hcp Mg (P63/mmc): calculated and measured properties

Transverse speed of sound. Calculations give 3.325 km/s with PET-OMat-S (machine-learned potential), 3.171 km/s with BLYP, 3.291 km/s with PBE, 3.413 km/s with revPBE, 2.971 km/s with EAM (force field), 3.55 km/s with r2SCAN, 3.256 km/s with MACE-MPA-0 (machine-learned potential), 3.351 km/s with PBEsol, 3.347 km/s with LDA, 3.297 km/s with vdW-DF2, 3.295 km/s with MEAM (force field), 3.409 km/s with PET-MAD-S 1.6 (machine-learned potential) and 3.303 km/s with PET-OMAD-S (machine-learned potential). In the lab it is 3.05 km/s (polycrystal, 295 K).

Cohesive energy. Calculations give 1.82 eV/atom with r²SCAN+rVV10 and 1.71 eV/atom with r2SCAN. Measurements give 1.53 eV per atom and 1.52 eV per atom (sublimation energy).

C44. Calculations give 17.6 GPa with rVV10, 18.27 GPa with PET-OMAD-S (machine-learned potential), 25.9 GPa with PBE0, 17.3 GPa with BEEF-vdW, 20.61 GPa with PET-MAD-S 1.6 (machine-learned potential), 16.1 GPa with optB88-vdW, 23 GPa with r²SCAN+D4, 22.2 GPa with HSE06, 19.6 GPa with LDA, 13.9 GPa with vdW-DF2, 19.07 GPa with PBEsol, 22.12 GPa with r2SCAN, 18.16 GPa with PBE and 28.6 GPa with r²SCAN0. Experiment gives 16.3 GPa (at room temperature, on a single crystal) and 16.4 GPa (experimental value quoted from the AIP Handbook).